Q: What does vdW-DF-cx give for BiBr3 (space group C2/m)?
A: The net magnetic moment is 0.00 μB/atom.

Task: estimate the r2SCAN meta-GGA result for NpPt2Ge2 (space group Cmce, No. 64).
Answer: volume 18.9 Å³/atom

When AgLuTe2 (P3m1) is measured, the density is 8.06 g/cm³ (trigonal, CuScS2 type, X-ray).
Task: estimate the HSE06 hybrid DFT result for AgLuTe2 (space group P3m1, No. 156).
Answer: calculated least direct gap 2.43 eV, density 7.13 g/cm³ and energy above competing phases 11 meV/atom

Task: estimate the HSE06 hybrid DFT result for TlAg5S3 (space group P6_3/mcm, No. 193).
Answer: net magnetic moment 0.00 μB/atom

Experiment gives Li2S (Fm-3m) a volume of 15.62 Å³/atom (diffraction).
Task: estimate the DFT (PBE) result for Li2S (dilithium sulfide) (space group Pnma, No. 62).
Answer: volume 14.5 Å³/atom

Task: estimate the r2SCAN+U result for NiFe3MoO8 (space group Cm, No. 8) (remark: the magnetic order is undecided).
Answer: largest atomic moment 3.78 μB, magnetisation 0.00 T and lead of parallel spins over the best other order -9 meV per magnetic atom

Q: What does G0W0@r2SCAN, before the exciton give for Cs3AlO3 (space group C2/m, No. 12)?
A: The calculated band gap by G0W0, before the exciton is 5.10 eV.

Q: What does DFT (PBE) give for NaCa3NbN4 (space group P-1, No. 2) (NSP calculation)?
A: The formation energy is -0.97 eV/atom.